Computed values

* SnAg2S2Te (Cmc2_1, orthorhombic): AM05 volume 26.7 Å3/atom
* Sc2TiInO6 (R3), at 6 GPa: DFT-PBEsol average DOS within approximately ±0.2 eV of the Fermi level 0.406 states/eV per atom, spin polarization around the Fermi energy 76.15 %, largest atomic spin magnetic moment 0.650 μB
* Ti3Te4 (P6_3/m, hexagonal): DFT (LDA) bulk modulus B_0 56 GPa
* Zn6AgBa (P4/mmm, tetragonal): DFT (LDA) average DOS within approximately ±0.2 eV of the Fermi level 0.499 states/eV per atom
* ZnCaPH (P6_3mc, hexagonal): RPA@r2SCAN (remark: doubtful: it includes the strain energy of another functional's geometry) ΔE_f -0.78 eV atom⁻¹
* PbSnLa4O10 (P2/m, monoclinic), uniaxial [010] strain of +1.5%: r2SCAN+rVV10 electron effective mass 0.45 mₑ
* CBrN (R3m, rhombohedral): r2SCAN+rVV10 volume 21.0 Å3/atom
* InHf2P (P6_3/mmc, hexagonal): DFT-r2SCAN volume 20.5 Å3/atom
* Ni2Ag2In5Bi (P3m1), -3% biaxial strain in the (0001) plane: DFT-r2SCAN out-of-plane strain ε_⊥ for the (0001) orientation 5.289 %
* GaCr6Ge (Pm-3, cubic), -1.2% equibiaxial strain in (001): DFT-PBEsol average DOS within approximately ±0.2 eV of the Fermi level 0.740 states/eV per atom, strain energy E_s 6.229 meV per atom, average in-plane stress (tensile positive) -6.595 GPa
* PdPt2CoSi4 (Pm, monoclinic): DFT-r2SCAN ρ_calc 9.848 g/cm³, mean nearest-neighbour distance 2.358 angstrom, a 5.415 angstrom, length of lattice vector b 3.500 angstrom, c 5.942 angstrom, β angle of the conventional unit cell 90.45 °
* ScZn2LiO4 (I-42m, tetragonal): RPA@r2SCAN (remark: doubtful: it includes the strain energy of another functional's geometry) ΔE_f -2.38 eV atom⁻¹
* PtNi2Ga (I-4m2), at 5 GPa: DFT-PBEsol volume 12.1 Å3/atom
* Ti5BSn3 (P6_3/mcm, hexagonal): DFT-r2SCAN ΔE_f -0.55 eV atom⁻¹
* Ga2BaB2O7 (Cmcm, orthorhombic), -3% equibiaxial strain in (001): MACE-MPA-0 (machine-learned potential) volume 12.5 Å3/atom [measured: unstrained Ga2BaB2O7 (Cmcm): volume 12.36 Å³/atom (diffraction)]
* PdMnTe (R3m, rhombohedral): DFT (LDA) (remark: doubtful: it includes the strain energy of another functional's geometry) ΔE_f 0.03 eV atom⁻¹
* Ga2Cu2La (P4/nmm, tetragonal): DFT-PBEsol ΔE_f -0.45 eV atom⁻¹
* C14 Laves phase Cr2Ti, pressurized to 9 GPa: DFT-HSE06 volume 12.5 Å3/atom [measured: Cr2Ti (P63/mmc) at ambient pressure: volume 14.05 Å³/atom (diffraction)]
* In4S2Se3Te (Pm, monoclinic), pressurized to 4.5 GPa: HSE06+D3(BJ) computed lowest direct band-gap energy E_dir 0.647 eV, median of the optical transition energies 4.747 eV
* AgLaSrSe3 (C2/m, monoclinic), -1.5% equibiaxial strain in (010): PET-OMAD-S (machine-learned potential) strain energy E_s 2.000 meV per atom, average in-plane stress (tensile positive) -0.832 GPa
* LaIrGaSi (Cmcm): DFT-PBEsol average DOS within approximately ±0.2 eV of the Fermi level 0.668 states/eV per atom, isotropic shear modulus μ (Hill approximation) 34.29 GPa, Young's modulus (Voigt–Reuss–Hill average) 93.51 GPa, ν_H 0.364, polycrystalline longitudinal sound velocity 4.219 km s⁻¹, polycrystalline shear wave velocity 1.952 km s⁻¹
* VTaN (P4/nmm, tetragonal): MACE-MPA-0 (machine-learned potential) single-crystal elastic constant C44 93.90 GPa, ν_H 0.312, polycrystalline longitudinal sound velocity 6.045 km s⁻¹, polycrystalline shear wave velocity 3.160 km s⁻¹, Debye temperature from elastic constants 463.6 K
* Li4Cu2La3 (C2/m, monoclinic): DFT-r2SCAN ρ_calc 4.234 g/cm³, mean nearest-neighbour distance 2.815 angstrom, a 14.39 angstrom, length of lattice vector b 3.878 angstrom, c 9.907 angstrom, β angle of the conventional unit cell 125.8 °
* AlLi2H5 (P4/mmm, tetragonal): DFT-r2SCAN volume 10.1 Å3/atom
* Nb5CN4 (R-3m, rhombohedral), pressurized to 10 GPa: DFT-HSE06 average DOS within approximately ±0.2 eV of the Fermi level 0.370 states/eV per atom
* Nb4P5 (I4/m, tetragonal), -0.5% equibiaxial strain in (001): DFT-r2SCAN volume 17.0 Å3/atom
* NbAs2 (C2/m, monoclinic), +2.4% equibiaxial strain in (001): DFT-PBEsol strain energy E_s 17.70 meV per atom, average in-plane stress (tensile positive) 6.201 GPa
* PdMn5 (Amm2, orthorhombic): DFT-r2SCAN (remark: doubtful: a missing or small moment may come from starting with too little spin, or none) ΔE_f 0.53 eV atom⁻¹
* AlLuZnTe4 (I-4, tetragonal): BEEF-vdW electron effective mass 0.46 mₑ
* Fe2CrCSn (P4/mmm): PET-OMat-S (machine-learned potential) ΔE_f 0.02 eV atom⁻¹
* SnZrBa2O6 (P4/mmm, tetragonal): WC computed electronic band gap 2.34 eV [measured: BaZr0.5Sn0.5O3 (alloy, Pm-3m): band gap 4.2 eV (UV-vis diffuse reflectance at room temperature)]
* Si2C3 (Imma, orthorhombic): r2SCAN+D3(BJ) computed electronic band gap 0.00 eV